At the PET-OMat-S (machine-learned potential) level, ScAg4Sn in F-43m shows a volume of 20.2 Å³/atom. At the DFT-r2SCAN level, orthorhombic Pt5Cd in Cmmm, No. 65 shows a volume of 15.9 Å³/atom. As measured, SnAu (P63/mmc) has a volume of 22.35 Å³/atom (diffraction). At the PET-OMat-S (machine-learned potential) level, SnAu in P6/mmm (4 + 4 superlattice) shows a volume of 23.7 Å³/atom. According to SCAN+rVV10, cubic Cu3Li in Pm-3m, No. 221 has a volume of 11.3 Å³/atom. At the r2SCAN+D3(BJ) level, orthorhombic HfGe in Pnma, No. 62 shows a volume of 17.9 Å³/atom. Measurements on SrC2 (I4/mmm) find a volume of 19.09 Å³/atom (diffraction). At the DFT-r2SCAN level, monoclinic SrC2 in C2/m, No. 12 shows a volume of 19.4 Å³/atom. At the DFT-r2SCAN level, tetragonal ordered Rb0.5K0.5BaP in P-4m2, No. 115 ((2+2) SL) shows a volume of 38.2 Å³/atom. According to DFT-r2SCAN, Fr2ZnCdAs2 in P-6m2 (2 + 2 superlattice) has a volume of 34.3 Å³/atom. At the DFT-r2SCAN level, triclinic Sr2Li2BiSbTe6 in P-1, No. 2 ((2+2) SL) shows a volume of 32.8 Å³/atom. In experiments on GeS2 (I-42d), the volume is 22.88 Å³/atom (diffraction). According to rVV10, 1T-GeS2 in P-3m1, No. 164 has a volume of 20.4 Å³/atom. At the DFT-r2SCAN level, orthorhombic Y2Co3RuSi2Ge2 in Pmm2, No. 25 ((1+1) SL) (remark: doubtful) shows a volume of 15.6 Å³/atom. At the DFT-PBEsol level, tetragonal MgZnC in P4/nmm, No. 129 ((1+1) SL) shows a volume of 12.1 Å³/atom. At the DFT-HSE06 level, MoWN4 in P-6m2 (2 + 2 superlattice) shows a volume of 9.3 Å³/atom. At the HISS level, tetragonal Ba2Pt2InSnGe4 in P4mm, No. 99 ((1+1) SL) shows a volume of 23.1 Å³/atom. As measured, NbIr3 (Pm-3m) has a volume of 14.75 Å³/atom (diffraction). According to DFT-PBEsol, hexagonal NbIr3 in P63/mmc, No. 194 has a volume of 14.6 Å³/atom. At the DFT-PBEsol level, La2NiPtGe4 in Amm2 (1 + 1 superlattice) shows a volume of 19.7 Å³/atom. At the PET-OMat-S (machine-learned potential) level, monoclinic NaAgCd2In2S6 in Pm, No. 6 ((1+1) SL) shows a volume of 26.3 Å³/atom. At the DFT-r2SCAN level, hexagonal Ti2Sb in P63/mmc, No. 194 shows a volume of 18.2 Å³/atom. At the DFT-r2SCAN level, orthorhombic ordered Cr2FeAl0.5Ga0.5 in Pmmn, No. 59 ((2+2) SL) shows a volume of 11.4 Å³/atom. Experimentally, IrGe (Pnma) has a volume of 15.37 Å³/atom (diffraction). According to revTPSS, hexagonal IrGe in P63/mmc, No. 194 has a volume of 15.9 Å³/atom. At the SevenNet-l3i5 (machine-learned potential) level, orthorhombic NbCrB3 in Amm2, No. 38 ((1+1) SL) shows a volume of 9.1 Å³/atom. According to MACE-MPA-0 (machine-learned potential), Sc4CuAuZnAl in R-3m (2 + 2 superlattice) has a volume of 18.9 Å³/atom. According to DFT-HSE06, orthorhombic Ti3Te in Cmcm, No. 63 has a volume of 18.2 Å³/atom. At the DFT-r2SCAN level, orthorhombic ordered Mg0.75Zn0.25Se0.5S0.5 in Cmm2, No. 35 ((1+1) SL) shows a volume of 23.5 Å³/atom.